First-principles data

At the DFT-HSE06 level, NaIBr6 in No. 148 shows a V/N of 35 Å^3/atom.

At the DFT (LDA) level, zinc-blende ZnSe in No. 216 (under biaxial strain of +1% in the (110) plane) shows a V/N of 22 Å^3/atom. As measured, unstrained ZnSe (F-43m) has a volume of 22.55 Å³/atom (diffraction).

At the PET-OMAD-S (machine-learned potential) level, Rh2Ge in No. 189 shows a softest optical mode frequency at q = 0 (negative if unstable) of 79.85 cm^-1.

According to DFT-PBEsol, ordered In2S0.5Se0.5 in No. 12 has an electronic DOS in a window of about ±0.2 eV centered on the Fermi energy of 0.314 states/eV per atom.

According to DFT-PBEsol, NiCo3AgNb in No. 160 has a B_0 of 219 GPa.

At the DFT-r2SCAN level, Ga3AlGeSb2Te in No. 8 shows an enthalpy of formation of -0.2 eV atom⁻¹.

According to rSCAN, SnCdS2 in P-3m1 (on the lattice of SnHgS2) has an electronic DOS in a window of about ±0.2 eV centered on the Fermi energy of 0.207 states/eV per atom and an average v_F of 4.117 10⁵ m/s.

According to DFT-PBEsol, ScLaPS in No. 160 has a B_0 of 91 GPa.